Simulation summary

When GaAlN2 (space group No. 156) (+1.2% (0001) biaxial strain) is calculated with RPBE, the atomic volume is 11.6 Å³/atom.

We ran r²SCAN+rVV10 on NiAs-type NiSb and found that its atomic volume is 17.0 Å³/atom. In experiments on NiSb (P63/mmc), the volume is 17.22 Å³/atom (diffraction).

We ran PW91 on LiAlGe (space group No. 129) and found that its atomic volume is 18.5 Å³/atom. Experiment gives LiAlGe (F-43m) a volume of 17.81 Å³/atom (293 K, diffraction).

When zinc-blende HgTe (at 4 GPa) is calculated with DFT (PBEsol), the atomic volume is 32.2 Å³/atom. In experiments on HgTe (F-43m) at ambient pressure, the volume is 33.50 Å³/atom (diffraction).

When cubic AlAs is calculated with MACE-MPA-0 (machine-learned potential), the atomic volume is 23.4 Å³/atom. Experiment gives it a volume of 22.67 Å³/atom (diffraction).

When alpha-MgH2 (ε_[110] = +0.5%, uniaxial) is calculated with DFT (PBEsol), the atomic volume is 10.1 Å³/atom. In experiments on unstrained MgH2 (P42/mnm), the volume is 10.27 Å³/atom (diffraction).

When fluorite-type CoSi2 (space group Fm-3m) is calculated with GFN1-xTB (tight binding), the atomic volume is 13.7 Å³/atom. Experimentally, it has a volume of 12.87 Å³/atom (diffraction).

When B1 KF is calculated with DFT (PBEsol), the atomic volume is 18.5 Å³/atom. Experimentally, it has a volume of 19.11 Å³/atom (diffraction).

We ran GFN1-xTB (tight binding) on InGaN2 (space group No. 115) (ε_[001] = +2.4%, uniaxial) and found that its atomic volume is 14.9 Å³/atom.

When antifluorite Mg2Ge is calculated with MS2, the atomic volume is 21.5 Å³/atom.

When Zr2TaC3 (space group P-3m1) is calculated with DFT (PBEsol), the atomic volume is 12.1 Å³/atom.

When sphalerite (ZnS) (ε_[110] = -1%, uniaxial) is calculated with PBE+D4+U, the atomic volume is 18.9 Å³/atom. Experiment gives unstrained ZnS (F-43m) a volume of 19.84 Å³/atom (diffraction).

We ran DFT (r2SCAN) on NbAlC (space group No. 129) and found that its atomic volume is 13.1 Å³/atom.

We ran AM05 on α-Sn (ε_[110] = -0.8%, uniaxial) and found that its atomic volume is 35.1 Å³/atom. In experiments on unstrained Sn (Fd-3m), the volume is 34.19 Å³/atom (diffraction).

When Ge5Si (space group P3m1) (+1.5% biaxial strain in the (11-20) plane) is calculated with rev-vdW-DF2, the atomic volume is 24.0 Å³/atom.

When NbRu2Al (space group No. 123) is calculated with DFT (PBEsol), the atomic volume is 14.4 Å³/atom. Measurements on NbRu2Al (Fm-3m) find a volume of 14.43 Å³/atom (diffraction).

We ran DFT (PBEsol) on AlBP2 (space group No. 160) (ε_[11-20] = +1%, uniaxial) and found that its atomic volume is 16.0 Å³/atom.

We ran DFT (r2SCAN) on osbornite (TiN) (+1% (110) biaxial strain) and found that its atomic volume is 9.6 Å³/atom. Experimentally, unstrained TiN (Fm-3m) has a volume of 9.49 Å³/atom (diffraction).

When Hf2TiC2N (space group No. 156) is calculated with DFT (r2SCAN), the atomic volume is 11.5 Å³/atom.

We ran DFT (PBEsol) on half-Heusler HfPtGe (space group F-43m) (+2% biaxial strain in the (110) plane) and found that its atomic volume is 19.5 Å³/atom.

When Sc2Co (space group I4/mcm) is calculated with DFT (PBE), the atomic volume is 18.6 Å³/atom. As measured, Sc2Co (I4/mcm) has a volume of 19.04 Å³/atom (diffraction).

When Hf2RuC (space group No. 194) is calculated with DFT (r2SCAN), the atomic volume is 15.1 Å³/atom.

When fcc La (space group Fm-3m) is calculated with DFT-LDA, the atomic volume is 32.6 Å³/atom. Experiment gives La (Fm-3m) a volume of 37.03 Å³/atom (diffraction).

When TiNb3 (space group P4/mmm) is calculated with DFT-LDA, the atomic volume is 16.8 Å³/atom.